| Crystal | Symmetry | Case | Method | Result | observed |
|---|---|---|---|---|---|
| Zn2SeTe | P3m1 | - | GLLB-SC | theoretical minimum direct energy gap 0.961 eV | ZnSe0.5Te0.5 (alloy, F-43m): band gap 2.3 eV |
| HfZr2Nb3N6 | Pm | Hf_{Nb} (q = 0) center (site 1 of 3), cell size N_atoms = 24 | PBEsol | mean outward relaxation of the nearest neighbours around the defect 0.020 angstrom; maximum displacement of a host atom from its unrelaxed position 0.022 angstrom | - |
| hexagonal La2O2S | - | - | PBEsol | formation energy per atom -3.21 eV atom⁻¹ | formation enthalpy -1724 kJ/mol (powder, average of compiled experimental values) |
| Ta2Nb3N5 | C2 | - | PET-OMat-S (machine-learned potential) | lowest ω_opt(Γ) (< 0 if imaginary) 187.0 cm-1 | - |
| NbMoTe4 | P-6m2 | (0001) biaxial strain, ε∥ = +2.4% | LDA | DOS within ~0.4 eV of EF 0.449 states/eV per atom | - |
| MgO | R-3m | F_{O} center (site 1 of 4), 12.5% F doping | PBEsol | ⟨d⟩ from the doped site to its 6 NNs 2.373 angstrom; per-atom volume change ΔV/V0 12.58 % | - |
| BN | Fmm2 | freestanding sheet, number of layers: 5 | LDA | EA 2.51 eV | BN (cubic, F-43m): electron affinity -0.3 eV |
| TiTaSi4 | Amm2 | Va_{Ti} (q = 0) center, cell size N_atoms = 30 | rev-vdW-DF2 | DOS within ~0.4 eV of EF 0.339 states/eV per atom | - |
| LuNi2B2C | I4/mmm | (100) surface, 5.2 Å film | PET-OMat-S (machine-learned potential) | γ_surf 2.14 J/m^2 | - |
| PtPdNi2Ge4 | Pm | - | PET-OMat-S (machine-learned potential) | isotropic shear modulus μ (Hill approximation) 50.36 GPa; E_Hill 133.9 GPa; frequency of the highest optical mode at Γ in the computed cell 245.7 cm-1 | - |
| LiAg2Cd | Fm-3m | - | PBE | DOS within ~0.2 eV of EF 0.300 states/eV per atom; mean Fermi speed 11.87 10⁵ m/s | - |
| SrTiSi2 | Pmc21 | - | PBEsol | DOS within ~0.4 eV of EF 0.809 states/eV per atom | - |
| SnGeSe2 | Pmn21 | - | rev-vdW-DF2 | unit-cell parameter a 4.030 angstrom; b lattice parameter 11.27 angstrom; lattice constant c 4.462 angstrom; ρ_calc 5.724 g/cm3; mean nearest-neighbour distance 2.688 angstrom; mean interatomic distance between selenium and its 3 nearest neighbouring atoms 2.710 angstrom | - |
| epsilon-Ti2N | - | N_{i} (q = 0) center, cell size N_atoms = 24 | PBEsol | DOS within ~0.4 eV of EF 0.461 states/eV per atom | - |
| Cs4Br3Cl | Im-3m | - | PBEsol | ρ_calc 4.496 g/cm3; mean nearest-neighbour distance 3.644 angstrom; unit-cell parameter a 8.415 angstrom; mean interatomic distance between bromine and its 8 nearest neighbouring atoms 3.644 angstrom; mean interatomic distance between chlorine and its 8 nearest neighbouring atoms 3.644 angstrom | - |
| Pb2SSe | R-3m | - | PBEsol | formation energy per atom -0.55 eV atom⁻¹ | - |